DFT results

| Crystal | Space group | Case | Method | Result | expt. |
|---|---|---|---|---|---|
| sodium iodide (NaI) | P6₃/mmc, hexagonal | temperature: 250 | Boltzmann equation in PET-MAD, on a structure that the potential relaxed and DFT didn't | orientationally averaged κph at T = 250 K from the BTE with MLIP force constants 1.34 W/m-K; MLIP-BTE lattice thermal conductivity κL in the best-conducting direction at 250 K 1.42 W/m-K; phonon thermal conductivity κph in the direction where it is lowest, from the Boltzmann equation with an ML potential at 250 K 1.30 W/m-K; max-to-min anisotropy ratio of the phonon thermal conductivity at 250 K from BTE calculations with a machine-learned force field 1.10; average lattice thermal conductivity without isotope scattering at 250 K from the Boltzmann transport equation with a machine-learned interatomic potential 1.34 W/m-K; average phonon linewidth as a percentage of frequency at 250 K from a BTE calculation with a machine learning potential (MLP) 6.8 % | - |
| AgC4N3 | Ima2 | - | r²SCAN | static relative permittivity 4.8 | - |
| calcium magnesium rhodium hydride (CaMgRhH₆) | F4̄3m, cubic | - | r²SCAN | r2SCAN logarithmically averaged phonon energy ħω_log 38.5 meV; defect-free London length λL with the r2SCAN functional 92 nm; clean-limit coherence length (r2SCAN) 5 nm; relative spread of the superconducting gap Δk across the Fermi surface in r2SCAN 9 %; λ⟨ω²⟩ (r2SCAN) 8840 meV²; thermodynamic critical field Hc at 0 K 504 mT | - |
| Ac2ZnO4 | I4/mmm | - | HSE | computed band gap Eg 1.79 eV | - |
| Ge2 H3 Li1 O6 | Cm, monoclinic | - | r²SCAN+rVV10 | volume 8.2 Å³ per atom | - |
| gamma-germanium nitride | Fd3̄m, cubic | - | G0W0 from r²SCAN | minimum direct gap from r²SCAN-based G₀W₀ 3.66 eV; G₀W₀/r²SCAN gap difference Eg(direct) − Eg(fundamental) 0.07 eV | - |
| intermetallic Pd₂HfIn | Fm3̄m, cubic | - | r²SCAN | theoretical density 11.99 g/cc; ΔE vs. competing phases -26 meV per atom; crystal binding energy relative to isolated atoms 4.97 eV/atom; electronic DOS g(EF) 0.55 per eV per atom | - |
| intermetallic HfMo₈Ga | R3̄m, rhombohedral | compare: mixture | RPBE against the same mixture | RPBE formation energy with respect to the mixture of competing phases 73 meV per atom | - |
| ThAg2 | P6/mmm | - | r²SCAN, from the Fermi surface | average plasma frequency 4.00 eV | - |
| NiAs-type FeN | P63/mmc | - | r²SCAN | volume 8.7 Å³ per atom | volume = 7.29 Å³/atom (diffraction) |
| barium calcium copper silicide (BaCaCu₂Si₂) | P3̄m1, trigonal | - | r²SCAN | net spin moment 0.00 μB/atom | - |
| copper vanadium molybdenum oxide (CuVMoO₆) | Cm, monoclinic | - | r²SCAN+rVV10 | enthalpy of formation -2.02 eV/atom | - |